Computed values

crystal & symmetry & system & functional & remark & calculated band gap [eV] & measured \\
\hline
Ni$_2$YbB$_2$C & I4/mmm & (100) facet, thickness t = 6.9 Å & hybrid DFT (HSE06) & - & 0.00 & bulk Ni2YbB2C (I4/mmm): band gap 0 eV (a metal, no gap) \\
monoclinic BiBa$_2$SbO$_6$ & - & - & BEEF-vdW & - & 2.02 & - \\
NiIr$_2$O$_6$ & P4$_2$/mnm & (001) facet, thickness t = 13.9 Å & optB88-vdW & - & 0.00 & - \\
Sc2CuGa2 & P4/mbm & (100) surface, 12.9 Å film & HSE12s & - & 0.00 & - \\
MoNiP & Pnma & (010) surface, 10.9 Å film & hybrid DFT (HSE06) & - & 0.00 & bulk MoNiP (Fe2P type, P-62m): band gap 0 eV (a metal, no gap) \\
Co$_4$Pd$_4$Fe & C2/m & - & PBEsol+DMFT & - & 0.00 & - \\
IrMgGe & P4/nmm & (100) facet, thickness t = 10.2 Å & hybrid DFT (HSE06) & - & 0.00 & - \\
Fe$_2$O$_3$ & - & (100)-oriented film, t ≈ 10 Å, outermost Fe atoms replaced with Al & hybrid DFT (HSE06) & doubtful & 2.50 & - \\
tetragonal Cr$_2$B & - & - & hybrid DFT (HSE06) & - & 0.00 & band gap 0 eV (tetragonal, metallic, no gap) \\
Hg3STe2 & Imm2 & (010) surface, 13.4 Å film & HSEsol & - & 0.72 & - \\
NiCu$_2$O$_3$ & Pmmn & - & hybrid DFT (HSE06) & not the ground state; doubtful & 1.47 & - \\
InAg$_5$Sr & I$\bar{4}$m2 & (100) facet, thickness t = 7.2 Å & hybrid DFT (HSE06) & - & 0.00 & - \\
NiCuSrP$_2$ & I$\bar{4}$m2 & (100) facet, thickness t = 6.0 Å & hybrid DFT (HSE06) & - & 0.00 & - \\
ordered VCoSi$_{0.75}$Ge$_{0.25}$ & P$\bar{4}$3m & - & DFT-PBEsol & - & 0.54 & - \\
Tl2GeF6 & P-3m1 & (11-20) surface, 11.6 Å film & HSE12 & - & 6.26 & - \\
Ni$_2$PtRu$_3$ & Pmma & - & DFT-PBEsol & - & 0.00 & - \\
YNiZn3 & P21/m & - & hybrid DFT (HSE06) & - & 0.00 & - \\
ScAsTe & P4/nmm & (100) surface, 3.9 Å film & DFT (r2SCAN) & - & 0.29 & - \\
ordered In$_{0.5}$Ga$_{0.5}$P$_{0.5}$Sb$_{0.5}$ & Pmm2 & (100) facet, thickness t = 14.7 Å & rev-vdW-DF2 & - & 0.18 & - \\
Fe$_3$MnSe$_4$F$_4$ & P3m1 & - & hybrid DFT (HSE06) & - & 0.00 & - \\
Rb₂KNb₃O₉ & P3m1 & - & SOGGA11-X & - & 5.80 & - \\
GaSBr & Pmn2$_1$ & nanosheet, layer count 1 & rVV10 & - & 2.07 & - \\
In$_2$CuSbSe$_2$ & F222 & - & BEEF-vdW & - & 0.00 & - \\
Ir$_4$Mg & - & (110)-oriented film, slab thickness ca. 13 Å, Miller indices {210} referred to the underlying cubic lattice & hybrid DFT (HSE06) & - & 0.00 & - \\
PtCo$_4$Fe & P6/mmm & - & PBEsol+DMFT & - & 0.00 & - \\
Co$_4$Rh & R$\bar{3}$m & (0001) facet, thickness t = 10.1 Å & PBEsol+DMFT & - & 0.00 & - \\
In3BNP3 & Cm & - & PBEsol+D3(BJ) & - & 0.25 & - \\
Ta$_3$Si & I$\bar{4}$ & (110) facet, thickness t = 14.4 Å & DFT (LDA) & - & 0.00 & bulk Ta3Si (A15, Pm-3n): band gap 0 eV (a metal, no gap) \\
Al$_2$Sr$_3$Ge$_2$ & Immm & (010) facet, thickness t = 7.2 Å & DFT-PBEsol & - & 0.00 & - \\
Cu$_2$BaSb$_2$ & P4/nmm & (100) facet, thickness t = 9.3 Å & HISS & - & 0.00 & - \\
ordered Hf$_{0.5}$Ti$_{0.5}$Ge$_2$ & C2/m & - & HSEsol & - & 0.00 & - \\
Ni$_2$V$_4$P$_3$ & Amm2 & (010) facet, thickness t = 5.2 Å & MS0 & doubtful & 0.00 & - \\